N12 predicts that Lu₂ScAlO₆ [C2/m, monoclinic] (uniaxially strained by +3% along [010], zero transverse strain) has a calculated bandgap of 3.87 eV.

AM05 predicts that Sr2BiTaO6 [Fm-3m] has a calculated bandgap of 2.35 eV.

HSE06 predicts that ZnTe (zinc telluride) [P6₄22, hexagonal] (under biaxial strain of -2.4% in the (112̄0) plane) has a calculated bandgap of 1.23 eV. Experiment gives unstrained ZnTe (F-43m) a band gap of 2.26 eV.

HSE06+D3(BJ) predicts that W₂VSnS₈ [Imm2, orthorhombic] has a calculated bandgap of 0.00 eV.

HSE06 gives Ti₃MoGa₂ [Cmmm, orthorhombic] a calculated bandgap of 0.00 eV.

M06-SX predicts that Ca2Mg2SiGe [Pmc21] has a calculated bandgap of 0.26 eV.

B1WC gives InGa₅AsSb₅ [P3m1, trigonal] a calculated bandgap of 0.82 eV.

GLLB-SC gives Al3GaP4S12Se4 [P1] (-1% biaxial strain in the (001) plane) a calculated bandgap of 3.59 eV.

evGW@r²SCAN predicts that Na₂TlNbO₄ [I4̄2m, tetragonal] has a calculated bandgap of 5.51 eV.

PBEsol gives W₂MoNi [Fm3̄m, cubic] a calculated bandgap of 0.00 eV.

HSE06 gives CdIn₄P₄S [R3m, rhombohedral] (under biaxial strain of +2% in the (0001) plane) a calculated bandgap of 1.21 eV.

HSE06 gives CsMg₃CdAs₃ [Pmm2, orthorhombic] a calculated bandgap of 1.72 eV.

r²SCANh predicts that PbPtO3 [Cmcm] has a calculated bandgap of 1.16 eV.

BLYP predicts that FeRu₂Ga [Fm3̄m, cubic] (pressure: 6 GPa) has a calculated bandgap of 0.00 eV.

PBEsol predicts that HMnOI [Pmc2₁, orthorhombic] (-3% equibiaxial strain in (010), other strain components zero) has a calculated bandgap of 1.16 eV.

HSE06+D3(BJ) predicts that BiTaO₄ (bismuth orthotantalate) [C2/m, monoclinic] has a calculated bandgap of 2.63 eV. Measurements on BiTaO4 (P-1) find a band gap of 3.06 eV (powder, UV-vis diffuse reflectance).

DD-r²SCANH gives KGeP [R3m, rhombohedral] a calculated bandgap of 1.62 eV.

HSE06 gives L12 TiPd₃ (under biaxial strain of -1% in the (111) plane) a calculated bandgap of 0.00 eV.

HSE06 predicts that Mg₂AuInS₄ [I4̄2m, tetragonal] (under biaxial strain of +3% in the (001) plane) has a calculated bandgap of 2.19 eV.

r²SCAN gives Ba₂Al₂O₅ [P4/mmm, tetragonal] (pressure: 10 GPa) (remark: doubtful: two programs disagree under PBEsol) a calculated bandgap of 1.49 eV.

HLE17 gives ordered Zr₀.₅Ti₀.₅S₂ [P2/m, monoclinic] a calculated bandgap of 0.64 eV.

optB86b-vdW+U+SOC gives C₁₀H₂CuF₁₂O₄ [P1̄, triclinic] (pressure: 4 GPa) a calculated bandgap of 2.06 eV.

HSE06 predicts that IrAlF₆ [R3̄, rhombohedral] has a calculated bandgap of 4.50 eV.

HSE06 predicts that ordered Si₀.₃Ge₀.₇ [I4̄m2, tetragonal] (+2.4% uniaxial deformation along [100]) has a calculated bandgap of 0.68 eV.